First-principles data

Calculations on tetragonal TiTaRuCo (P4mm) with PET-OMat-S (machine-learned potential) yield an average volume per atom of 14.7 A^3/atom.
Calculations on monoclinic TiV₂NbO₈ (Pm) with PBE yield an average volume per atom of 17.3 A^3/atom.
Calculations on monoclinic La₄PdNiO₈ (C2/m) with PET-OMat-S (machine-learned potential) (remark: not the ground state) yield an average volume per atom of 15.3 A^3/atom.
As measured, Co (Fm-3m) has a volume of 11.13 Å³/atom (291 K, diffraction). Calculations on Co (Fm-3m) with PBE yield an average volume per atom of 11.0 A^3/atom.
With PBEsol, we obtain for trigonal Hf₂ZrMoN₄ (P3m1) (at 5 GPa) an average volume per atom of 11.2 A^3/atom.
With PET-OMat-S (machine-learned potential), we obtain for Ta5CrC3N3 (Imm2) an average volume per atom of 11.5 A^3/atom.
Measurements on unstrained ZrTiSe4 (P2/m) find a volume of 23.13 Å³/atom (diffraction). With r2SCAN+D3(BJ), we obtain for monoclinic ZrTiSe₄ (P2/m) (+0.75% (100) biaxial strain) an average volume per atom of 23.9 A^3/atom.
With GFN1-xTB (tight binding), we obtain for trigonal TaSi₄C₃Ge₂ (P3m1) (at 2 GPa) an average volume per atom of 14.3 A^3/atom.
Calculations on Zr4WSi5 (R-3m) (at 2 GPa) with PBEsol yield an average volume per atom of 18.0 A^3/atom.
With SevenNet-l3i5 (machine-learned potential), we obtain for cubic Mg₃SnO (Pm3̄m) an average volume per atom of 16.1 A^3/atom.
Experiment gives Y2O3 (Ia-3) a volume of 14.87 Å³/atom (diffraction). With SevenNet-0 (machine-learned potential), we obtain for hexagonal yttrium oxide (P3̄m1) an average volume per atom of 13.9 A^3/atom.
With PBE+U, we obtain for TlFeGeO4 (P213) an average volume per atom of 19.4 A^3/atom.
Calculations on orthorhombic FeMnPtNi (Pmmm) (+1% (001) biaxial strain) with MACE-MPA-0 (machine-learned potential) yield an average volume per atom of 13.2 A^3/atom.
As measured, WO2 (P21/c) has a volume of 11.09 Å³/atom (diffraction). With PBEsol, we obtain for rutile tungsten dioxide (P4₂/mnm) an average volume per atom of 11.0 A^3/atom.
With PBEsol, we obtain for trigonal GeSi₄C₄Sn (P3m1) (+1% (101̄0) biaxial strain) an average volume per atom of 13.3 A^3/atom.
Calculations on orthorhombic CaPrV₂O₆ (Pmn2₁) with PBE+U yield an average volume per atom of 11.8 A^3/atom.
When La3AgSiS7 (P63) is measured, the volume is 22.67 Å³/atom (293 K, diffraction). Calculations on hexagonal La₃AgSiS₇ (P6₃) with r2SCAN yield an average volume per atom of 23.1 A^3/atom.
With PBEsol, we obtain for orthorhombic NaScHf₂O₆ (Pmm2) (at 3 GPa) an average volume per atom of 13.1 A^3/atom.
Calculations on In2Ga4PAs5 (Pm) (+1.6% biaxial strain in the (001) plane) with PBE yield an average volume per atom of 25.7 A^3/atom.
Calculations on tetragonal CdZn₄S₅ (I4̄m2) with LDA yield an average volume per atom of 19.6 A^3/atom.
Calculations on monoclinic ZrMo₂Cr (P2/m) with SevenNet-0 (machine-learned potential) (remark: doubtful: it relaxed to a cell whose proportions differ from the given one's by over 8%) yield an average volume per atom of 16.7 A^3/atom.
When BaMn2P2 (I4/mmm) is measured, the volume is 21.29 Å³/atom (diffraction). With SevenNet-l3i5 (machine-learned potential), we obtain for trigonal BaMn₂P₂ (P3̄m1) an average volume per atom of 19.7 A^3/atom.
With PET-OMat-S (machine-learned potential), we obtain for tetragonal Zr₂AsN₂ (I4/mmm) (at 2 GPa) an average volume per atom of 16.3 A^3/atom.
With PW91, we obtain for trigonal Sn₄C₃Ge (P3m1) (+1.5% (112̄0) biaxial strain) an average volume per atom of 19.8 A^3/atom.
Calculations on tetragonal Zn₅Se₂Te₃ (I4̄m2) (under uniaxial strain of +1.5% in the [001] direction) with Stillinger-Weber (force field) yield an average volume per atom of 26.3 A^3/atom.
With revPBE, we obtain for trigonal NbTa₂ (P3̄m1) an average volume per atom of 18.5 A^3/atom.
Calculations on monoclinic CoAl₄ (C2/m) (at 10 GPa) with LDA yield an average volume per atom of 12.8 A^3/atom.
Calculations on trigonal Zn₂SnSe₂Te (P3m1) (at 1.5 GPa) with WC yield an average volume per atom of 22.3 A^3/atom.
With r2SCAN, we obtain for tetragonal GeIn₂S₂Te₂ (I4̄m2) an average volume per atom of 26.6 A^3/atom.
Calculations on rhombohedral TiCrN₂ (R3̄m) (at 3 GPa) with PBEsol yield an average volume per atom of 8.8 A^3/atom.
Calculations on In3GaSe4 (I422) (at 0.5 GPa) with r2SCAN yield an average volume per atom of 26.7 A^3/atom.
With optB88-vdW, we obtain for monoclinic TaVH (Cm) (-2% (001) biaxial strain) an average volume per atom of 11.2 A^3/atom.